{"compound": "BeSe₂", "space_group": "Pa3̄", "method": "HSE06", "volume [Å³ per atom]": 17.1}
{"compound": "Li₃P", "space_group": "Pm3̄n", "experiment": "Li3P (P63/mmc): volume 14.63 Å³/atom (167 K, diffraction)", "method": "r2SCAN", "volume [Å³ per atom]": 13.3}
{"compound": "Nb₂W₃Mo₄", "space_group": "P3̄m1", "method": "PBEsol", "volume [Å³ per atom]": 15.9}
{"compound": "In2AlBP4", "space_group": "Amm2", "method": "TPSSh", "volume [Å³ per atom]": 20.5}
{"compound": "InGa₄PSb₄", "space_group": "R3m", "method": "r2SCAN", "volume [Å³ per atom]": 28.3}
{"compound": "CdCN2", "space_group": "I-4m2", "experiment": "CdCN2 (R-3m): volume 13.10 Å³/atom (diffraction)", "method": "LAK", "volume [Å³ per atom]": 17.2}
{"compound": "BaMgIn₃", "space_group": "I4mm", "method": "r2SCAN", "volume [Å³ per atom]": 29.7}
{"compound": "Ta₂PtCu₃", "space_group": "R3̄m", "method": "r2SCAN+SOC", "volume [Å³ per atom]": 14.1}
{"compound": "Sn₂Si₇C", "space_group": "R3m", "system": "biaxial ε∥ = -0.75%, (0001) plane", "method": "GFN1-xTB (tight binding)", "volume [Å³ per atom]": 21.0}
{"compound": "Fe₂NiSi", "space_group": "Imm2", "method": "HSE06", "volume [Å³ per atom]": 11.3}
{"compound": "LaHgAsO", "space_group": "P4/nmm", "method": "LDA", "volume [Å³ per atom]": 19.6}
{"compound": "Rb2ZnCl4", "space_group": "I4/mmm", "experiment": "Rb2ZnCl4 (Pnma): volume 30.21 Å³/atom (diffraction)", "method": "PET-MAD-S 1.6 (machine-learned potential)", "volume [Å³ per atom]": 28.3}
{"compound": "ordered Hf₀.₇₅Zr₀.₂₅", "space_group": "Pmm2", "method": "optB88-vdW", "volume [Å³ per atom]": 22.4}
{"compound": "TiIrRuCu", "space_group": "Pmmm", "method": "SOGGA11", "volume [Å³ per atom]": 14.1}
{"compound": "Ba4N2HI", "space_group": "R-3m", "method": "LDA", "volume [Å³ per atom]": 25.8}
{"compound": "Ag₂CdGeSe₂Te₂", "space_group": "C2", "method": "HSE06", "volume [Å³ per atom]": 29.4}
{"compound": "Cs₂SeI₄", "space_group": "I4/mmm", "system": "biaxial ε∥ = +3%, (001) plane", "method": "r2SCAN", "volume [Å³ per atom]": 54.7}
{"compound": "Ti₂VMo₂", "space_group": "R3̄m", "method": "MACE-MPA-0 (machine-learned potential)", "volume [Å³ per atom]": 15.6}
{"compound": "Lu₃ScB₈", "space_group": "P6/mmm", "system": "biaxial ε∥ = +1%, (112̄0) plane", "method": "HSE06", "volume [Å³ per atom]": 11.1}
{"compound": "Ag₂HgSnSe₄", "space_group": "I4̄2m", "experiment": "Ag2HgSnSe4 (Pmn21): volume 27.13 Å³/atom (diffraction)", "method": "rev-vdW-DF2", "volume [Å³ per atom]": 29.1}
{"compound": "CsKCd₂As₂", "space_group": "C2/m", "method": "r2SCAN", "volume [Å³ per atom]": 32.5}
{"compound": "In₃Al₂P₄Sb", "space_group": "R3m", "system": "biaxial ε∥ = +4.5%, (0001) plane", "method": "r2SCAN", "volume [Å³ per atom]": 26.9}
{"compound": "LaPtAl₃", "space_group": "I4mm", "method": "r2SCAN", "volume [Å³ per atom]": 20.4}
{"compound": "SrLaS2F", "space_group": "P4/nmm", "method": "HSE06", "volume [Å³ per atom]": 24.3}